Formula, Space group, Case, Functional, Remark, Result, experimental value
In2AlP3, "I-4m2, tetragonal", -, PET-OMat-S (machine-learned potential), -, Voigt–Reuss–Hill shear modulus 36.14 GPa; Hill Young's modulus EH 91.69 GPa; stiffness matrix element C11 122.3 GPa; stiffness matrix element C12 27.19 GPa; stiffness matrix element C13 49.93 GPa; stiffness matrix element C33 95.90 GPa, -
trigonal Se, P3221, -, PBE, -, Voigt–Reuss–Hill shear modulus 6.40 GPa; Hill Young's modulus EH 15.67 GPa; stiffness matrix element C11 7.58 GPa; stiffness matrix element C12 2.50 GPa; stiffness matrix element C13 9.24 GPa, "shear modulus = 9 GPa, Young's modulus = 24 GPa, C11 = 19.8 GPa (single crystal), C12 = 7.1 GPa (hexagonal, single crystal, 300 K), C13 = 20.2 GPa (at room temperature, on a single crystal)"
V2O5, P-1, -, PET-OMAD-S+D3(BJ) (machine-learned potential), -, Voigt–Reuss–Hill shear modulus 26.50 GPa; Hill Young's modulus EH 70.97 GPa; E − E(Pmmn) 31.79 meV/atom, -
NaCl-type cesium fluoride, -, -, PW91, -, Voigt–Reuss–Hill shear modulus 11.45 GPa; Hill Young's modulus EH 29.81 GPa; stiffness matrix element C11 45.26 GPa; stiffness matrix element C12 14.92 GPa; stiffness matrix element C44 9.47 GPa, "shear modulus = 9.61 GPa (NaCl structure, polycrystal, 298 K, Voigt-Reuss-Hill average of single-crystal constants, from single-crystal elastic constants), Young's modulus = 25.41 GPa (NaCl structure, polycrystal, 298 K, Voigt-Reuss-Hill average of single-crystal constants, from single-crystal elastic constants), C11 = 44.06 GPa (NaCl structure), C12 = 13.8 GPa (NaCl structure, single crystal, 298 K, adiabatic, ultrasonic), C44 = 8 GPa (rocksalt, 298 K, room-temperature data)"
ordered Sc0.5Ga0.5N, "P4/mmm, tetragonal", on the lattice of ScAlN2, PBEsol, -, Voigt–Reuss–Hill shear modulus 164.1 GPa; Hill Young's modulus EH 406.2 GPa; stiffness matrix element C11 500.2 GPa; stiffness matrix element C12 122.7 GPa; stiffness matrix element C13 157.6 GPa; stiffness matrix element C33 445.9 GPa, -
aluminum antimonide (AlSb), -, -, PBE, -, Voigt–Reuss–Hill shear modulus 28.93 GPa; Hill Young's modulus EH 72.58 GPa; stiffness matrix element C11 76.68 GPa; stiffness matrix element C12 35.61 GPa; stiffness matrix element C44 36.39 GPa, "shear modulus = 31.9 GPa, Young's modulus = 83 GPa (polycrystal, 298 K), C11 = 89.4 GPa (cubic ZnS structure), C12 = 44.2 GPa (300 K), C44 = 40.76 GPa"
Ta2Ti3Si, "P6_3/mmc, hexagonal", -, PET-OMat-S (machine-learned potential), doubtful: it relaxed to a cell whose proportions differ from the given one's by over 8%, Voigt–Reuss–Hill shear modulus 56.51 GPa; Hill Young's modulus EH 149.7 GPa; stiffness matrix element C11 198.8 GPa; stiffness matrix element C12 87.68 GPa; stiffness matrix element C13 119.7 GPa; stiffness matrix element C33 248.6 GPa, -
ordered Cd0.25Zn0.75O, "P3m1, trigonal", -, PBE+D3, -, Voigt–Reuss–Hill shear modulus 29.46 GPa; Hill Young's modulus EH 81.39 GPa; stiffness matrix element C11 145.9 GPa; stiffness matrix element C12 87.16 GPa; stiffness matrix element C13 94.40 GPa, -
copper (Cu), -, -, GFN1-xTB (tight binding), -, Voigt–Reuss–Hill shear modulus 18.26 GPa; Hill Young's modulus EH 50.51 GPa; stiffness matrix element C11 86.94 GPa; stiffness matrix element C12 64.77 GPa; stiffness matrix element C44 25.51 GPa; Poisson's ratio (Voigt–Reuss–Hill average) 0.383, "shear modulus = 46 GPa (298 K, annealed), Young's modulus = 129.8 GPa (298 K, OFHC grade), C11 = 168.4 GPa (single crystal, 300 K, adiabatic), C12 = 122 GPa (fcc), C44 = 75.4 GPa (cubic, single crystal, 298 K), Poisson's ratio = 0.34 (polycrystal, 295 K)"
wurtzite indium phosphide, "P6_3mc, hexagonal", -, PBEsol, -, Voigt–Reuss–Hill shear modulus 32.20 GPa; Hill Young's modulus EH 83.39 GPa; stiffness matrix element C11 114.3 GPa; stiffness matrix element C12 49.83 GPa; stiffness matrix element C13 37.45 GPa, "InP (F-43m): shear modulus = 34 GPa, Young's modulus = 86 GPa"
Fe, Fm-3m, -, MACE-MPA-0 (machine-learned potential), -, Voigt–Reuss–Hill shear modulus 75.61 GPa; Hill Young's modulus EH 162.4 GPa; stiffness matrix element C11 113.9 GPa; stiffness matrix element C12 38.36 GPa; stiffness matrix element C44 120.0 GPa; Poisson's ratio (Voigt–Reuss–Hill average) 0.074, "Fe (Im-3m): shear modulus = 83 GPa (298 K), Young's modulus = 211.4 GPa (293 K, soft iron), Poisson's ratio = 0.293 (293 K)"
ordered Cd0.5Hg0.5Se, "R3m, rhombohedral", -, PBE, -, Voigt–Reuss–Hill shear modulus 14.08 GPa; Hill Young's modulus EH 38.17 GPa; Poisson's ratio (Voigt–Reuss–Hill average) 0.356; longitudinal wave speed cL in a polycrystal 3.127 km s⁻¹; aggregate shear-wave velocity VS 1.479 km s⁻¹; θD^el 158.8 K, -
MoSTe, "P6_3mc, hexagonal", -, vdW-DF, -, Voigt–Reuss–Hill shear modulus 21.67 GPa; Hill Young's modulus EH 53.78 GPa; stiffness matrix element C11 137.0 GPa; stiffness matrix element C12 37.98 GPa; stiffness matrix element C13 6.54 GPa, -
Tl2PBr, "P4/mmm, tetragonal", -, SevenNet-0 (machine-learned potential), -, Voigt–Reuss–Hill shear modulus 7.50 GPa; Hill Young's modulus EH 21.25 GPa; stiffness matrix element C11 51.66 GPa; stiffness matrix element C12 27.97 GPa; stiffness matrix element C13 48.44 GPa; stiffness matrix element C33 77.95 GPa, -
HfZrS4, I-4m2, -, PET-OMat-S (machine-learned potential), -, Voigt–Reuss–Hill shear modulus 30.05 GPa; Hill Young's modulus EH 76.13 GPa; stiffness matrix element C11 187.9 GPa; stiffness matrix element C12 40.68 GPa; stiffness matrix element C13 31.00 GPa; stiffness matrix element C33 40.66 GPa, -
W3Mo3Co7, R3m, -, MACE-MPA-0 (machine-learned potential), -, Voigt–Reuss–Hill shear modulus 101.9 GPa; Hill Young's modulus EH 268.4 GPa; stiffness matrix element C11 389.7 GPa; stiffness matrix element C12 167.6 GPa; stiffness matrix element C13 167.3 GPa; stiffness matrix element C33 426.8 GPa, -
In2GaAs3, P3m1, -, PBE, -, Voigt–Reuss–Hill shear modulus 27.49 GPa; Hill Young's modulus EH 69.97 GPa; stiffness matrix element C11 91.15 GPa; stiffness matrix element C12 33.12 GPa; stiffness matrix element C13 27.75 GPa; stiffness matrix element C33 102.6 GPa, -
MnCuAg2, "P4/mmm, tetragonal", -, MACE-MPA-0 (machine-learned potential), not the ground state, Voigt–Reuss–Hill shear modulus 29.92 GPa; Hill Young's modulus EH 81.39 GPa; stiffness matrix element C11 127.1 GPa; stiffness matrix element C12 66.42 GPa; stiffness matrix element C13 94.71 GPa; stiffness matrix element C33 112.0 GPa, -
SnSi9, I-4m2, on the lattice of GeSi9, PET-OMAD-S (machine-learned potential), -, Voigt–Reuss–Hill shear modulus 41.22 GPa; Hill Young's modulus EH 108.8 GPa; stiffness matrix element C11 163.2 GPa; stiffness matrix element C12 58.79 GPa; stiffness matrix element C13 81.11 GPa; stiffness matrix element C33 136.0 GPa, -
MnRu2NiAl4, "Cmmm, orthorhombic", -, SevenNet-l3i5 (machine-learned potential), -, Voigt–Reuss–Hill shear modulus 54.53 GPa; Hill Young's modulus EH 147.3 GPa, -
PbGe2SiO8, "C2, monoclinic", -, MACE-MPA-0 (machine-learned potential), -, Voigt–Reuss–Hill shear modulus 17.48 GPa; Hill Young's modulus EH 37.52 GPa, -
Ag3Cu3Sn2, "Pm, monoclinic", -, PET-OMAD-S (machine-learned potential), -, Voigt–Reuss–Hill shear modulus 32.64 GPa; Hill Young's modulus EH 88.59 GPa, -
cubic ceria, -, -, PBE, -, Voigt–Reuss–Hill shear modulus 70.61 GPa; Hill Young's modulus EH 186.7 GPa; stiffness matrix element C11 331.8 GPa; stiffness matrix element C12 95.81 GPa; stiffness matrix element C44 49.41 GPa, "shear modulus = 82.7 GPa (cubic fluorite, ceramic, ultrasonic shear sound speed and XRD density), Young's modulus = 200 GPa (ceramic, 297 K), C11 = 403 GPa (fluorite, single crystal, 298 K), C12 = 105 GPa (Brillouin scattering), C44 = 60 GPa (Brillouin scattering)"
Si3CSn2, "P3m1, trigonal", -, PET-OMat-S (machine-learned potential), -, Voigt–Reuss–Hill shear modulus 40.73 GPa; Hill Young's modulus EH 103.2 GPa; stiffness matrix element C11 126.9 GPa; stiffness matrix element C12 43.28 GPa; stiffness matrix element C13 41.63 GPa; stiffness matrix element C33 160.0 GPa, -